Computed values

Q: What does r²SCAN give for tetragonal HfZr2Ge(110) in P4_2/n, tetragonal?
A: The E_surf is 1.8 J m⁻².

Task: estimate the r²SCAN result for the (01-12) surface of ScCuSb in R3m.
Answer: E_surf 1.2 J m⁻²

Task: estimate the r²SCAN result for the (0001) surface of Zn5I2O12 in P312.
Answer: E_vac − E_VBM 7.0 eV

Task: estimate the r²SCAN result for tetragonal Ce16Cu2Zr3O40 in I4/m, tetragonal.
Answer: bulk modulus B 195 GPa

Task: estimate the r²SCAN result for tetragonal LaPd6Sn in P4/mmm, tetragonal.
Answer: theoretical density 10.77 g/cc, decomposition energy ΔEd (compound minus competing phases) 33 meV per atom, E_coh 4.60 eV/atom and density of states at the Fermi level 0.21 per eV per atom

Q: What does r²SCAN give for Mn2Co3As in P-3m1?
A: The theoretical density is 8.57 g/cc, the decomposition energy ΔEd (compound minus competing phases) is 36 meV per atom, the E_coh is 4.12 eV/atom and the density of states at the Fermi level is 0.31 per eV per atom.

Q: What does r²SCAN+rVV10 give for rhombohedral LiSc6RhBr12 in R-3, rhombohedral?
A: The theoretical density is 4.24 g/cc, the decomposition energy ΔEd (compound minus competing phases) is -4 meV per atom and the E_coh is 4.27 eV/atom.

Q: What does r²SCAN+rVV10 give for hexagonal Ga5O6N in P6_3mc, hexagonal?
A: The calculated E_gap is 2.6 eV.

Q: What does r²SCAN give for monoclinic Ca3In4Ga2As6 in C2/m, monoclinic?
A: The theoretical density is 5.05 g/cc, the decomposition energy ΔEd (compound minus competing phases) is 20 meV per atom and the E_coh is 3.34 eV/atom.

Task: estimate the r²SCAN+D4 result for trigonal WS2 in P31m, trigonal.
Answer: magnetic moment per atom 0.0 Bohr magnetons per atom

Task: estimate the HSE06 result for rhombohedral Cs2Ag3Cu3Ge8Si6S24 in R3, rhombohedral.
Answer: calculated smallest valence-to-conduction band separation at the same k-point 2.81 eV and calculated electronic band gap Eg with SOC included 2.76 eV

Q: What does r²SCAN+rVV10 give for the (106) surface of CdGa2Al2SiSb6 in I-42d?
A: The E_surf is 0.7 J m⁻².

Q: What does r²SCAN give for Ti2InN MAX phase?
A: The calculated E_gap is 0.0 eV.
Experiment gives it a band gap of 0 eV (Cr2AlC type, a metal, no gap).

Q: What does HSE06 give for monoclinic Cu2SiS3?
A: The calculated smallest valence-to-conduction band separation at the same k-point is 1.84 eV.
As measured, it has a band gap of 2.56 eV (powder).

Q: What does HSE06 give for tetragonal KTaN2 in P4/nmm, tetragonal?
A: The calculated E_gap is 1.0 eV.
Measurements on KTaN2 (Pbca) find a band gap of 2.5 eV (powder, diffuse reflectance).

Task: estimate the r²SCAN result for tetragonal TiW7 in P4/mmm, tetragonal.
Answer: modulus of rigidity (G) 134 GPa and Young's modulus E 348 GPa

Task: estimate the r²SCAN+rVV10 result for orthorhombic CsScTe3 in Cmcm, orthorhombic.
Answer: E_form -1.1 eV/atom

Task: estimate the r²SCAN+U result for CuNiO2 in C2/m.
Answer: theoretical density 6.67 g/cc and decomposition energy ΔEd (compound minus competing phases) 15 meV per atom

Q: What does r²SCAN+rVV10 give for orthorhombic CuHgBeAlTe4 in P222_1, orthorhombic?
A: The magnetic moment per atom is 0.0 Bohr magnetons per atom.

Q: What does r²SCAN give for orthorhombic Ti7Ta2O7N2 in Amm2, orthorhombic?
A: The volume is 10 Å³/atom.

Q: What does r²SCAN give for leiteite ZnAs2O4?
A: The theoretical density is 4.51 g/cc, the decomposition energy ΔEd (compound minus competing phases) is -5 meV per atom and the E_coh is 4.06 eV/atom.
As measured, it has a density of 4.62 g/cm³ (leiteite, single crystal).

Q: What does r²SCAN+rVV10 give for orthorhombic KSrCaYTe4 in Imma, orthorhombic?
A: The magnetic moment per atom is 0.0 Bohr magnetons per atom.

Task: estimate the HSE06 result for orthorhombic Hg4SnSe6 in C222, orthorhombic.
Answer: calculated E_gap 0.7 eV

Task: estimate the r²SCAN+rVV10 result for the (101) surface of LiRh4In5 in C2/m.
Answer: E_surf 1.4 J m⁻²